| Crystal | Symmetry | Case | Method | Remark | Result | experiment |
|---|---|---|---|---|---|---|
| W3Pt | P2/m | - | DFT-LDA | - | density of states within about 0.4 eV of the Fermi energy 0.758 states/eV per atom | - |
| Pt9Al2In | P-3m1 | - | r2SCAN meta-GGA | - | density of states within about 0.4 eV of the Fermi energy 0.605 states/eV per atom; Voigt–Reuss–Hill shear modulus 85.12 GPa; VRH-averaged elastic modulus E 228.2 GPa; single-crystal elastic constant C11 361.3 GPa; single-crystal elastic constant C12 180.2 GPa; single-crystal elastic constant C13 169.8 GPa | - |
| BaAuO2 | C2/m | - | r2SCAN meta-GGA | - | density of states within about 0.4 eV of the Fermi energy 1.117 states/eV per atom | - |
| Fe6Co2NiPd3 | C2/m | - | DFT (PBEsol) | - | density of states within about 0.4 eV of the Fermi energy 0.919 states/eV per atom; spin polarisation in the vicinity of the Fermi level -47.51 %; Voigt–Reuss–Hill shear modulus 83.06 GPa; VRH-averaged elastic modulus E 219.9 GPa; highest Gamma-point phonon wavenumber of the calculated cell 310.3 cm^-1; maximum site-projected spin moment 2.734 μ_B | - |
| VAl | Cmmm | - | r2SCAN+SOC | - | density of states within about 0.4 eV of the Fermi energy 0.647 states/eV per atom | - |
| Cu8NbTaTi2 | C2/m, #12 | (010) plane strained biaxially by -1% | HSE06 hybrid DFT | - | density of states within about 0.4 eV of the Fermi energy 0.342 states/eV per atom; strain-induced change in total energy 2.890 meV atom⁻¹; mean in-plane stress σ$_{∥}$ (positive = tensile) -3.528 GPa | - |
| trigonal CoCu$_{2}$ | P$\bar{3}$m1 | - | OFR2 | - | density of states within about 0.4 eV of the Fermi energy 0.670 states/eV per atom; spin polarisation in the vicinity of the Fermi level -48.62 %; maximum site-projected spin moment 1.651 μ_B | - |
| tetragonal Y$_{4}$Zr$_{4}$Pb$_{3}$Sb | I4mm | - | r2SCAN meta-GGA | - | density of states within about 0.4 eV of the Fermi energy 0.713 states/eV per atom; highest Gamma-point phonon wavenumber of the calculated cell 215.5 cm^-1 | - |
| triclinic PbWS$_{4}$ | P1 | - | optB88-vdW | - | density of states within about 0.4 eV of the Fermi energy 0.498 states/eV per atom | - |
| cubic TiMo$_{2}$ | Fd$\bar{3}$m | - | DFT (PBEsol) | - | density of states within about 0.4 eV of the Fermi energy 0.683 states/eV per atom; Voigt–Reuss–Hill shear modulus 67.14 GPa; VRH-averaged elastic modulus E 181.9 GPa; single-crystal elastic constant C11 280.5 GPa; single-crystal elastic constant C12 172.4 GPa; single-crystal elastic constant C44 77.60 GPa | - |
| CaYRh4 | F-43m | - | TM | - | density of states within about 0.4 eV of the Fermi energy 0.844 states/eV per atom | - |
| NbNi | P4/nmm | - | r2SCAN meta-GGA | - | density of states within about 0.4 eV of the Fermi energy 0.665 states/eV per atom | - |
| CrAu4 | C2/m | +4.5% biaxial strain in the (001) plane, other dimensions held | DFT-LDA | - | density of states within about 0.4 eV of the Fermi energy 0.535 states/eV per atom; maximum site-projected spin moment 3.530 μ_B | unstrained CrAu4 (Au4X structure, I4/m): ordered moment = 3.2 μB (for Cr, literature magnetic measurement) |
| orthorhombic W$_{2}$TiMoSe$_{8}$ | Pmm2 | strained +0.75% in shear between [010] and [100] | DFT-LDA | - | density of states within about 0.4 eV of the Fermi energy 0.355 states/eV per atom | - |
| orthorhombic PrMn$_{2}$SiGe | Cmcm | - | HSE06 hybrid DFT | doubtful | density of states within about 0.4 eV of the Fermi energy 0.395 states/eV per atom; spin polarisation in the vicinity of the Fermi level -26.70 %; maximum site-projected spin moment 3.521 μ_B | - |
| Mo2SSe3 | P-3m1 | on the lattice of Ti2SSe3 | r2SCAN meta-GGA | - | density of states within about 0.4 eV of the Fermi energy 0.646 states/eV per atom | - |
| HfMoSn2S8 | C2/m | at 0.5 GPa | DFT (PBEsol) | - | density of states within about 0.4 eV of the Fermi energy 0.447 states/eV per atom | - |
| cubic Ni$_{3}$PtN | Pm$\bar{3}$m | - | DFT-LDA | - | density of states within about 0.4 eV of the Fermi energy 1.454 states/eV per atom | - |
| RuAl | P2/m | - | WC | - | density of states within about 0.4 eV of the Fermi energy 0.775 states/eV per atom | - |
| Ba6SrCa2Zn3 | Cmm2 | +1.5% biaxial strain in the (001) plane | HSE06 hybrid DFT | - | density of states within about 0.4 eV of the Fermi energy 1.019 states/eV per atom; mean in-plane stress σ$_{∥}$ (positive = tensile) 0.399 GPa | - |
| tetragonal Co$_{3}$RhSi$_{8}$ | P422 | - | HSE06 hybrid DFT | - | density of states within about 0.4 eV of the Fermi energy 0.244 states/eV per atom; highest Gamma-point phonon wavenumber of the calculated cell 441.6 cm^-1; ΔE$_{mix}$ vs. I4/mcm CoSi$_{2}$ and I4/mcm RhSi$_{2}$ 19.38 meV atom⁻¹ | - |
| orthorhombic WSi$_{2}$ | Fmmm | - | DFT (PBEsol) | - | density of states within about 0.4 eV of the Fermi energy 0.128 states/eV per atom | - |
| Hf3TaIn8 | I4/mmm | - | r2SCAN meta-GGA | - | density of states within about 0.4 eV of the Fermi energy 0.543 states/eV per atom; highest Gamma-point phonon wavenumber of the calculated cell 164.2 cm^-1; ΔE$_{mix}$ vs. P4/mmm HfIn$_{2}$ and P4/mmm TaIn$_{2}$ 1.205 meV atom⁻¹ | - |
| orthorhombic SrPdRuGe$_{2}$ | F222 | - | vdW-DF2 | - | density of states within about 0.4 eV of the Fermi energy 0.492 states/eV per atom | - |
| GaAlRh4Si4 | #12 | - | BLYP | - | density of states within about 0.4 eV of the Fermi energy 0.244 states/eV per atom | - |
| trigonal NiAgBi$_{2}$ | P$\bar{3}$m1 | - | WC | - | density of states within about 0.4 eV of the Fermi energy 0.427 states/eV per atom | - |
| orthorhombic TiNi$_{2}$ | Cmcm | - | r2SCAN+rVV10 | - | density of states within about 0.4 eV of the Fermi energy 0.787 states/eV per atom | - |
| trigonal CrHfAs$_{2}$ | P$\bar{3}$m1 | (0001) in-plane biaxial strain of -1% | N12 | - | density of states within about 0.4 eV of the Fermi energy 0.588 states/eV per atom; maximum site-projected spin moment 2.248 μ_B; strain-induced change in total energy 1.794 meV atom⁻¹; mean in-plane stress σ$_{∥}$ (positive = tensile) -1.652 GPa | - |
| orthorhombic BaMn$_{2}$PbGe | Cmcm | - | HSE06 hybrid DFT | not the ground state | density of states within about 0.4 eV of the Fermi energy 0.342 states/eV per atom; spin polarisation in the vicinity of the Fermi level -17.69 %; maximum site-projected spin moment 4.428 μ_B | - |
| tetragonal RuPd$_{2}$NiGe$_{2}$ | P$\bar{4}$m2 | - | HSE06 hybrid DFT | - | density of states within about 0.4 eV of the Fermi energy 0.477 states/eV per atom | - |
| trigonal Ti$_{2}$Mo$_{2}$Se$_{5}$Te$_{3}$ | P3m1 | under biaxial strain of +3% in the (0001) plane, other dimensions fixed | vdW-DF3-opt1 | - | density of states within about 0.4 eV of the Fermi energy 0.392 states/eV per atom; strain-induced change in total energy 17.56 meV atom⁻¹; mean in-plane stress σ$_{∥}$ (positive = tensile) 4.034 GPa | - |
| Sr8RuIr3 | Pm-3m | - | LAK | - | density of states within about 0.4 eV of the Fermi energy 0.761 states/eV per atom | - |